Computed values

compound  space group  theory  remark  calculated band gap [eV]  measured
SrY2O4  Cmcm  GW (G₀W₀@r²SCAN)  -  5.44  SrY2O4 (Pnma): band gap = 6.1 eV (vacuum-ultraviolet reflectance)
ordered Mg$_{0.75}$Zn$_{0.25}$O  Cmmm  GW (G₀W₀@r²SCAN)  -  6.41  -
PdBiSb  P2$_1$/m  HSE06  -  0.00  -
YOF (yttrium oxyfluoride)  P2$_1$/c  GW (G₀W₀@r²SCAN)  -  7.51  YOF (R-3m): band gap = 7.2 eV (powder)
C$_{10}$H$_6$N$_2$O$_4$S$_2$  P2$_1$/c  r²SCAN+rVV10  -  1.05  -
K$_2$LiPuBr$_6$  P2$_1$/c  HSE06  -  3.44  -
Tl2UZr2Se6  C2/m  HSE06  -  0.00  -
Ag$_2$MgGaS$_4$  I$\bar{4}$  HSE06  -  0.00  -
BaTeS$_3$  Pna2$_1$  HSE06  -  2.00  -
Ba2NpTiO6  Fm-3m  HSE06  -  2.80  -
SrIn2Se4  I422  HSE06  -  2.63  -
C10H10N2NaO4ReS2  P-1  HSE06  -  3.66  -
RbNpN$_2$  C2/m  HSE06  -  2.11  -
Nd$_6$PuO$_{12}$  R$\bar{3}$  HSE06  4f levels left out  2.71  -
SrCu4Sb2  R-3m  HSE06  -  0.00  -
MgCl$_2$·2H$_2$O  C2/m  HSE06  -  6.96  -
RbSnS$_4$  P2$_1$/c  HSE06  -  2.37  RbSnS4 (phase not stated): band gap = 2.16 eV
Sr$_4$FeOsO$_8$  Cmmm  HSE06  -  2.24  -
SrCu$_6$Si$_4$  P$\bar{6}$m2  r2SCAN  -  0.00  -
Bi$_2$ZnTiO$_6$ (bismuth zinc titanate)  Cm  HSE06  -  2.62  -
CoInGaO4  Imma  r²SCAN+U  -  1.61  -
BPS$_4$ (boron thiophosphate)  I222  HSE06  -  3.09  BPS4 (alloy, Ibam): band gap = 3.3 eV (UV-vis-NIR spectroscopy)
Cs$_2$RbAlSb$_2$  Ibam  HSE06  -  1.36  -
SrCa7Mn6Ti2O22  P1  r²SCAN+U  -  0.00  -
La$_4$SnTe$_3$  I4/mmm  HSE06  -  0.00  -
ScO  P63/m  HSE06  -  0.00  -
RbAmGeS$_4$  P2$_1$  HSE06  -  2.03  -
Cs$_2$Rb$_2$PuO$_6$  C2/m  r2SCAN  -  0.76  -
La$_3$NpO$_7$  P$\bar{1}$  r2SCAN  -  1.10  -
Tl2SrZrSe4  P2/m  HSE06  -  0.55  -
Mn2ZrO6  C2/m  HSE06  -  2.45  -
RbMgAsS$_3$  P2$_1$/m  HSE06  -  2.00  -